Calculated properties

| Crystal | Space group | System | Theory | Remark | Result | experiment |
|---|---|---|---|---|---|---|
| orthorhombic TiMo3 | Immm, orthorhombic | - | r2SCAN meta-GGA | - | enthalpy of formation -0.14 eV atom⁻¹ | - |
| GaBiO4 | Cmmm | N substituting for O (next to 1 Bi and 2 Ga), 1 in 16 | HSE06 hybrid DFT | doubtful: it includes the strain energy of another functional's geometry | ΔE_sub 4.28 eV | - |
| YCuTe2 | P2/m | P substituting for Te (next to 2 Cu), 1 in 16 | HSE06 hybrid DFT | - | theoretical largest Eg near the Fermi energy 0.869 eV; theoretical energy gap between occupied and unoccupied states 0.000 eV | undoped YCuTe2 (low-temperature trigonal, P-3m1): band gap 0.6 eV (ceramic) |
| Ti2Pd3In | P-3m1 | Zr substituting for Ti (next to 3 In, 8 Pd and 3 Ti), 1 in 12 | PET-MAD-S 1.6 (machine-learned potential) | - | ΔE_sub -0.30 eV | - |
| monoclinic La4Pd2Ag5(100) | P2/m, monoclinic | t_film = 22.1 Å | mTASK | - | DOS near EF (about ±0.2 eV) 0.593 states/eV per atom | - |
| rhombohedral Ni2ZrSnO6 | R3, rhombohedral | neutral Sn vacancy, 40-atom supercell | r2SCAN meta-GGA | not the ground state | average outward displacement of the defect's nearest neighbors 0.234 Å; largest displacement of a host atom 0.333 Å | - |
| PtTe5 | Cmmm | (100) surface, 8.2 Å film | HSE06 hybrid DFT | - | workfunction 4.83 eV | - |
| monoclinic InGa5PAs5 | P2, monoclinic | Te at the As position (site 3 of 3), on 1 of 10 sublattice sites | HSE06 hybrid DFT | doubtful | ΔE_sub 1.24 eV | - |